According to r2SCAN, ordered K1.5Li0.5O in No. 224 has a hole effective mass mh* harmonically averaged over directions of 4.084 m0.

At the PBE level, Ag2Hf2O5 in No. 123 (remark: doubtful) shows a density of states N(E) averaged over approximately EF ± 0.2 eV of 0.055 states/eV per atom.

At the PBEsol level, ordered Cd0.5Zn0.5O in No. 8 (relaxed from Cm polymorph 2) shows a ΔE referenced to Cm (form 1) of -5.70 meV per atom.

According to r2SCAN, BiLiO12V4 in No. 2 (external pressure of 5 GPa) has an a of 4.947 angstrom, a b-axis length of 6.717 angstrom, a length of lattice vector c of 7.029 angstrom, a ρ of 5.012 g/cm^3 and an average nearest-neighbor distance ⟨dNN⟩ of 1.770 angstrom.

According to PBEsol, ordered Ba0.5Ca0.5Mg2As2 in No. 10 ((001)-plane biaxial strain: -0.8%) (remark: doubtful) has an εs of 16.4.

At the r2SCAN+rVV10 level, BaFe2O6Sn in No. 146 (remark: doubtful: it includes the strain energy of another functional's geometry) shows an enthalpy of formation of -2.04 eV per atom.

According to PBE, BrNa2PRb2 in No. 99 has a C33 of 19.38 GPa, a C44 of 5.79 GPa, a νH of 0.284, a speed of sound (longitudinal, polycrystalline) of 3.001 km/s, a transverse elastic wave velocity in the polycrystal of 1.648 km/s and a θD^el of 168.9 K.

According to r2SCAN, a 2D form of CuO2Sn (+1.5% equibiaxial in-plane strain) (remark: doubtful) has a density of states N(E) averaged over approximately EF ± 0.2 eV of 0.252 states/eV per atom.

According to PET-MAD-S 1.6 (machine-learned potential), delta′-NNb (initial structure: P63/mmc) has a cell volume per atom of 10.7 Å3/atom. Experiment gives NNb (P63/mmc) a volume of 10.55 Å³/atom (diffraction).

At the r2SCAN level, W shows a density of states N(E) averaged over approximately EF ± 0.2 eV of 0.392 states/eV per atom, an average vF of 8.519 10⁵ m/s, a Drude plasma energy ħω_p averaged over directions of 7.459 eV and a ⟨ρλ⟩ (orientational average) of 8.948 10⁻¹⁶ Ω m². Measurements on it find a plasma energy of 6.41 eV (Drude fit by eye to infrared optical constants). Measurements on W (Im-3m) find a product of resistivity and mean free path of 10.1 10⁻¹⁶ Ω m² (film, by Fuchs' model, Fuchs-Sondheimer fit of resistivity against thickness).

According to r2SCAN+D3(BJ), WZrS3Se in P3m1 has a cell volume per atom of 20.7 Å3/atom.

According to revTPSS, As4Cd2SbV in No. 25 has a cell volume per atom of 26.8 Å3/atom.

According to r2SCAN, cubic Cl3CsSn has a bulk modulus B0 of 26 GPa.

According to PBEsol, ordered PbZr0.5Ti0.5O3 in No. 107 (uniaxially strained by +2.4% along [001]) has an a of 5.636 angstrom, a length of lattice vector c of 8.495 angstrom, a ρ of 7.994 g/cm^3, an average nearest-neighbor distance ⟨dNN⟩ of 2.041 angstrom, a shortest bond length from Pb to its first coordination sphere of 2.530 angstrom and a longest Pb–neighbour distance in the first coordination sphere of 2.869 angstrom.

According to PBE, Lu2In3Ga3 in Pmm2 has a calculated energy band gap of 0.00 eV.

At the PBEsol level, PtPdSi2 in P21/m (+1.2% uniaxial strain along [001]) shows an a of 5.533 angstrom, a b-axis length of 3.537 angstrom, a length of lattice vector c of 6.039 angstrom, a ρ of 10.05 g/cm^3, an average nearest-neighbor distance ⟨dNN⟩ of 2.426 angstrom and a shortest bond length from Pt to its first coordination sphere of 2.431 angstrom.